DFT results

crystal & space group & system & measured & theory & remark & result \\
\hline
Ir-Ga compound IrGa$_2$ & P-62m & - & - & r2SCAN & - & cell parameter a 7.091 Å; lattice constant c 3.066 Å \\
InAlPAs & Pmm2 & - & - & r2SCAN & - & cell parameter a 4.082 Å; unit cell dimension b 4.096 Å; lattice constant c 11.59 Å \\
Ca$_2$BiTaO$_6$ (calcium bismuth tantalum oxide) & R-3 & $\mathrm{Zr_{Bi}}$ center, 1 of 4 replaced & - & r2SCAN & - & cell parameter a 5.842 Å; lattice constant c 13.89 Å; average distance from the impurity site to the 6 nearest atoms 2.142 Å; volumetric strain based on volume per atom -2.734 % \\
Pd-Ni compound PdNi$_3$ & C2/m & - & - & PBEsol & - & cell parameter a 8.360 Å; unit cell dimension b 2.577 Å; lattice constant c 4.375 Å; volumetric mass density 10.14 g/cm3; average nearest-neighbor distance 2.481 Å; conventional unit-cell parameter β 100.9 ° \\
Ba$_2$Pt$_4$Ga$_3$Sb (barium platinum gallium antimonide) & C222 & - & - & r2SCAN & doubtful: the cell may not be fully relaxed & cell parameter a 6.512 Å; unit cell dimension b 6.528 Å \\
Sc$_3$InAl$_2$N$_6$ (scandium indium aluminum nitride) & Pmmm & - & - & PBEsol & - & cell parameter a 3.075 Å; unit cell dimension b 4.415 Å; lattice constant c 9.313 Å \\
A15 Nb$_3$Pt & - & $\mathrm{Zn_{Pt}}$ center, 1 of 8 replaced & - & r2SCAN & - & cell parameter a 5.168 Å; average distance from the impurity site to the 12 nearest atoms 2.857 Å; volumetric strain based on volume per atom -0.170 % \\
In$_2$GaAs$_3$ (indium gallium arsenide) & R3 & - & - & r2SCAN & - & cell parameter a 7.280 Å; lattice constant c 20.78 Å \\
cubic antiperovskite copper palladium nitride & - & $\mathrm{Pt_{Pd}}$ center, 1 of 8 replaced & - & r2SCAN & - & cell parameter a 3.844 Å; average distance from the impurity site to the 12 nearest atoms 2.707 Å; volumetric strain based on volume per atom 0.050 % \\
sodium metathioborate (NaBS$_2$) & R-3c & $\mathrm{O_{S}}$ center (2-fold site), 1 of 24 replaced & - & HSE06 & - & cell parameter a 15.16 Å; lattice constant c 7.564 Å; average distance from the impurity site to the 2 nearest atoms 1.371 Å; volumetric strain based on volume per atom -0.911 % \\
ScVAs2O8 & C2/m & - & - & r2SCAN & - & cell parameter a 8.144 Å; unit cell dimension b 5.520 Å; lattice constant c 6.503 Å; volumetric mass density 4.246 g/cm3; average nearest-neighbor distance 1.743 Å; mean separation ⟨d⟩ between arsenic and its 4 closest neighbors 1.700 Å \\
Sr-Ca-Ga compound SrCaGa$_2$ & Amm2 & - & - & PBEsol & - & cell parameter a 4.427 Å; unit cell dimension b 4.099 Å; lattice constant c 12.00 Å; volumetric mass density 4.074 g/cm3; average nearest-neighbor distance 2.932 Å; smallest interatomic separation 2.688 Å \\
NbVN2 & P-6m2 & C substituting for N (next to 6 V), 1 in 24 & - & r2SCAN & - & cell parameter a 2.884 Å; lattice constant c 16.05 Å; average distance from the impurity site to the 6 nearest atoms 2.080 Å; volumetric strain based on volume per atom 0.159 % \\
Ba$_4$Ru$_3$O$_{10}$ (barium ruthenium oxide) & Cmce & - & a = 5.782, b = 13.279, c = 13.088 Å (300 K, neutron powder diffraction, on the paper's own axes) & r2SCAN & - & cell parameter a 5.803 Å; unit cell dimension b 13.24 Å; lattice constant c 13.08 Å \\
Sc$_8$C$_3$Se$_3$O & R-3m & $\mathrm{B_{C}}$ center, 1 of 6 replaced & - & r2SCAN & - & cell parameter a 6.925 Å; lattice constant c 18.16 Å; average distance from the impurity site to the 6 nearest atoms 2.354 Å; volumetric strain based on volume per atom 1.224 % \\
trilead tetraoxide (Pb$_3$O$_4$) & P4$_2$/mbc & $\mathrm{As_{Pb}}$ center (6-fold site), 1 of 12 replaced & - & r2SCAN & - & cell parameter a 8.804 Å; lattice constant c 6.580 Å; average distance from the impurity site to the 6 nearest atoms 1.867 Å; volumetric strain based on volume per atom -2.991 % \\